DFT-r2SCAN gives stishovite (SiO2) in P42/mnm an average volume per atom of 7.8 Å3/atom. In the lab, it shows a volume of 7.77 Å³/atom (diffraction).

DFT-r2SCAN gives Hf2WMoN4 in C2/m (+2.4% uniaxial strain along [010], other dimensions held) a calculated energy band gap of 0.00 eV.

DFT-PBE gives SnWO5 in Pm (uniaxial [001] strain of -1.2%) (remark: doubtful) an electron band mass of 0.55 m0.

DFT-r2SCAN gives Pd2Si in I4/mmm a N(E) within ~0.2 eV of EF of 0.388 states/eV per atom and an average vF of 7.698 10⁵ m/s.

DFT (LDA) gives zinc-blende AlP in F-43m a K0 of 90 GPa. In experiments on it, the bulk modulus is 95 GPa.

PET-OMAD-S (machine-learned potential) gives an atomically thin sheet of GeS (uniaxial strain εyy = +1.2%, y in-plane and ⊥ shortest lattice vector) an E_strain of 0.301 meV atom⁻¹ and an in-plane uniaxial stress (+ tensile, − compressive) of 0.150 N/m.

DFT-r2SCAN gives SnZnSi2O6 in C2/c a calculated energy band gap of 3.60 eV.

DFT-PBEsol gives Ga2AlN3 in P63mc (+2.25% shear strain between [0001] and [11-20]) an electron band mass of 0.21 m0.

PET-OMat-S (machine-learned potential) predicts that an atomically thin sheet of SnPt3S2Se6 (+1.6% uniaxial strain along the shortest lattice vector, other dimensions fixed) has an E_strain of 2.241 meV atom⁻¹ and an in-plane uniaxial stress (+ tensile, − compressive) of 1.091 N/m.

CHGNet 0.3.0 (machine-learned potential) predicts that Te2GeO6 in P21/c (uniaxial [001] strain of +3%) has an average volume per atom of 15.8 Å3/atom. In the lab, unstrained Te2GeO6 (P21/c) shows a volume of 14.81 Å³/atom (293 K, diffraction).

DFT-HSE06 gives β-Si3N4 (uniaxial [11-20] strain of +3.6%) a calculated minimum direct band gap of 6.009 eV. As measured, unstrained Si3N4 (γ, spinel, Fd-3m) has a band gap of 5.05 eV.

DFT-PBEsol predicts that HfZr4N5 in Immm has a ΔHf of -1.97 eV/atom.

mBJ gives Na2AlInSi4O12 in C2 ((001) plane strained biaxially by +2.4%, remaining dimensions unchanged) a reciprocal of the direction-averaged inverse hole effective mass of 4.292 m0.

DFT-PBEsol gives ordered In0.4Al0.6As in C2 a d_min(As–first shell) of 2.456 Å and a largest As–ligand distance in the first coordination shell of 2.635 Å.

MACE-MPA-0 (machine-learned potential) gives AgTlS in Pnma a K0 of 28 GPa.

DFT (LDA) gives TiTaSi2 in P-6m2 ((010) plane strained biaxially by -3.6%, remaining dimensions unchanged) a N(E) within ~0.2 eV of EF of 0.461 states/eV per atom and an average vF of 5.940 10⁵ m/s.

DFT-r2SCAN predicts that vacancy-ordered double perovskite Rb2SnBr6 has a ΔHf of -1.52 eV/atom.

AM05 gives ordered HgS0.25Se0.75 in P3m1 a K0 of 53 GPa.

DFT-PBEsol predicts that Ti2ZrMoC4 in C2/m (+1.5% biaxial strain in the (001) plane) has a N(E) within ~0.2 eV of EF of 0.344 states/eV per atom, an E_strain of 8.072 meV atom⁻¹ and a mean in-plane stress σ∥ (positive = tensile) of 8.680 GPa.

DFT-PBE gives ScCuOTe in Pmm2 (remark: doubtful) a G_VRH of 35.76 GPa, an isotropic Young's modulus in the Voigt–Reuss–Hill (VRH) scheme of 92.40 GPa, a VRH Poisson's ratio of 0.292, a longitudinal wave velocity of the polycrystalline aggregate of 4.660 km/s, a polycrystalline transverse sound velocity of 2.526 km/s and an elastic Debye temperature θD of 316.3 K.

PET-OMat-S (machine-learned potential) gives Rb4CuPBr3 in P-6m2 (remark: without LO-TO splitting) a top zone-centre optical mode of 507 cm-1.

DFT-PBEsol predicts that Pb3Cd2Se5 in C2/m (under biaxial strain of +1% in the (001) plane) has a calculated energy band gap of 0.31 eV.

DFT (LDA) predicts that SnGeSe2 in Pm (remark: without LO-TO splitting) has a top zone-centre optical mode of 142 cm-1.

PBE0@PBE gives NaLiPNbS6 in R3 a calculated energy band gap of 2.26 eV.

PET-MAD-S 1.6 (machine-learned potential) predicts that GaAlSe3 in C2/m has an average volume per atom of 22.5 Å3/atom.

DFT-PBE gives alpha-NaS (under biaxial strain of +0.8% in the (0001) plane) a cell parameter a of 7.732 Å, a lattice parameter c of 5.369 Å, a D_calc of 1.973 g/cm^3, a ⟨dNN⟩ of 2.531 Å, a d_min(Na–first shell) of 2.877 Å and a largest Na–ligand distance in the first coordination shell of 2.969 Å. As measured, unstrained NaS (α, Na2O2 type, P-62m) has a = 7.629, c = 5.394 Å (X-ray diffraction) and a density of 2.01 g/cm³.

DFT-PBEsol gives YSc2In2N5 in Imm2 (+1.6% biaxial strain in the (001) plane, other dimensions held) a static dielectric constant κ of 73.1.

PET-OMAD-S (machine-learned potential) gives K4ZnBiAs in R3m (under biaxial strain of +1% in the (10-10) plane) an average volume per atom of 40.0 Å3/atom.

MACE-MPA-0 (machine-learned potential) gives wurtzite BP in P63mc a ΔHf of -0.40 eV/atom. In experiments on BP (phase not stated), the formation enthalpy is -27.6 kcal/mol (298 K, crystalline, fluorine bomb calorimetry).

PBEsol+U gives K2LiVS4 in Fddd a reciprocal of the direction-averaged inverse hole effective mass of 1.949 m0.

PBE+D3(BJ) gives NbWS3Te in Pm (+1% biaxial strain in the (001) plane, other dimensions held) a ⟨dNN⟩ of 2.476 Å, a d_min(Nb–first shell) of 2.423 Å and a largest Nb–ligand distance in the first coordination shell of 2.499 Å.

DFT-PBEsol gives PdMg in R-3m a K0 of 101 GPa.